Calculated properties

Q: What does DFT-PBEsol give for monoclinic Zn₂Pb₂GeO₈ (C2/m, No. 12)?
A: The calculated smallest valence-to-conduction band gap at the same k-point is 0.463 eV.

Q: What does SCAN0 give for monoclinic C₄H₇BrAtNS₂ (Cc, No. 9)?
A: The calculated smallest valence-to-conduction band gap at the same k-point is 4.396 eV.

Q: What does MS1 give for YbOCl (R-3m) (-2% uniaxial strain along [11-20]) (remark: 4f levels left out)?
A: The hole eff. mass (directional harmonic avg.) is 2.100 m_0.

Task: estimate the DFT-PBEsol result for monoclinic TiCo₅ (Cm, No. 8).
Answer: bulk modulus B 218 GPa

Task: estimate the hybrid DFT (HSE06) result for CsNa2TaSe3O (Cm).
Answer: effective mass of electrons 1.21 m_0

Q: What does DFT-PBEsol give for tetragonal Ba₂Ca₂As₂O (I4/mmm, No. 139)?
A: The enthalpy of formation is -1.77 eV per atom.

Task: estimate the DFT (LDA) result for cubic MoCo₂Al (Fm3̄m, No. 225).
Answer: total magnetic moment per atom 0.46 μB/atom

Q: What does DFT (LDA) give for MgScHf (I4mm)?
A: The mean atomic volume is 21.3 A^3/atom.

Task: estimate the hybrid DFT (HSE06) result for monoclinic Ag₂CuAu₉ (C2/m, No. 12) (-0.75% biaxial strain in the (100) plane).
Answer: calculated bandgap 0.00 eV

Task: estimate the hybrid DFT (HSE06) result for rhombohedral InGaCrAlO₆ (R3, No. 146) (spins parallel).
Answer: max. atomic spin moment ms 2.428 μ_B

Q: What does SevenNet-l3i5 (machine-learned potential) give for rhombohedral Cd₇S₂SeTe₄ (R3m, No. 160)?
A: The enthalpy of formation is -0.35 eV per atom.

Q: What does optB88-vdW give for rhombohedral Mg₄RhNi₂Ag (R3̄m, No. 166)?
A: The DOS within ~0.2 eV of EF is 0.513 states/eV per atom.

Q: What does DFT (r2SCAN) give for tetragonal MnFe₃ (P4/mmm, No. 123)?
A: The DOS within ~0.4 eV of EF is 0.596 states/eV per atom, the spin polarization near the Fermi level is 11.07 % and the max. atomic spin moment ms is 2.754 μ_B.

Q: What does HSE06+D3 give for GeH3F (P21/c)?
A: The calculated bandgap is 7.08 eV.

Task: estimate the rMS-RPBEl result for tetragonal RuNi₃Al₄ (P4/mmm, No. 123).
Answer: enthalpy of formation -0.72 eV per atom

Q: What does DFT-PBEsol give for orthorhombic La₆Zn₄CdSi (Cmmm, No. 65)?
A: The bulk modulus B is 54 GPa.

Task: estimate the MN15 result for YZnSbO (P4/nmm).
Answer: calculated bandgap 2.03 eV

Task: estimate the SevenNet-l3i5 (machine-learned potential) result for tetragonal triiron aluminide (I4/mmm, No. 139) (-1% biaxial strain in the (001) plane).
Answer: strain energy Es 0.722 meV/atom and mean in-plane stress σ∥ (positive = tensile) -0.897 GPa

Task: estimate the r²SCAN+rVV10 result for trigonal Mo₂ZrSe₅Te (P3m1, No. 156) (on the lattice of Hf2ZrSe5Te).
Answer: average distance from each atom to its closest neighbor 2.664 Å and average of the 6 shortest interatomic distances from the Mo site 2.665 Å

Task: estimate the DFT (r2SCAN) result for tetragonal LaLuSb₂ (P4/mmm, No. 123).
Answer: crystal density 7.250 g/cm³, average distance from each atom to its closest neighbor 3.168 Å, cell length a 4.489 Å, unit-cell parameter c 6.336 Å and average of the 6 shortest interatomic distances from the Sb site 3.172 Å

Q: What does DFT-PBEsol give for monoclinic SrCd₅Se₆ (C2/m, No. 12)?
A: The calculated smallest valence-to-conduction band gap at the same k-point is 0.734 eV.

Q: What does DFT-PBEsol give for ilmenite nickel titanate (at 8 GPa)?
A: The total magnetic moment per atom is 0.40 μB/atom.
When NiTiO3 (R-3) at ambient pressure is measured, the saturation moment per atom is 0.446 μB (in a saturating field, 1.5 K, pulsed-field magnetisation).

Q: What does PET-OMAD-S (machine-learned potential) give for TaMoN2 (Pmm2) (Pmm2 order with 50% unlike pairs)?
A: The energy relative to the Pmm2 ordering with 17% unlike pairs is -26.04 meV/atom.

Q: What does HSE12 give for orthorhombic Lu₃CP (Cmcm, No. 63) (on the lattice of Sc3CP)?
A: The DOS within ~0.2 eV of EF is 0.327 states/eV per atom.

Task: estimate the PBEsol+DMFT result for tetragonal Cr₂Rh₃ (I4/mmm, No. 139) (+4.5% shear strain between [110] and [001]).
Answer: max. long-lived d moment (PM state) 0.644 μ_B, largest instantaneous d-shell magnetic moment 2.210 μ_B and quasi-particle mass in units of the bare band mass 1.485

Q: What does AM05 give for cubic TiCrIrZn (F4̄3m, No. 216) (spins parallel)?
A: The calculated bandgap is 0.00 eV.

Q: What does PBEsol+SOC give for Rh2Ni (P-3m1)?
A: The total magnetic moment per atom is 0.18 μB/atom.

Task: estimate the r²SCAN+rVV10 result for B2 PdAl (Pm3̄m, No. 221) (-1% uniaxial strain along [111]).
Answer: calculated bandgap 0.00 eV

Task: estimate the DFT (r2SCAN) result for HfTi2Zn2Al2 (C2/m) (+1.5% biaxial strain in the (001) plane).
Answer: first-shell Ti bond distance (max.) 2.966 Å and out-of-plane strain normal to (001) -0.990 %

Task: estimate the r²SCAN+D3(BJ) result for monoclinic NbPtSe₃Te (Cm, No. 8).
Answer: crystal density 7.728 g/cm³, average distance from each atom to its closest neighbor 2.543 Å, cell length a 13.93 Å, unit-cell parameter b 3.634 Å, unit-cell parameter c 6.169 Å and angle between the a and c axes of the conventional cell 116.1 degrees

Q: What does rev-vdW-DF2 give for 1T-platinum disulfide?
A: The mean atomic volume is 18.1 A^3/atom.
In the lab, it shows a volume of 18.26 Å³/atom (diffraction).

Task: estimate the hybrid DFT (HSE06) result for triclinic ZnCuMo₂O₈ (P1̄, No. 2) (at 4 GPa).
Answer: calculated bandgap 2.77 eV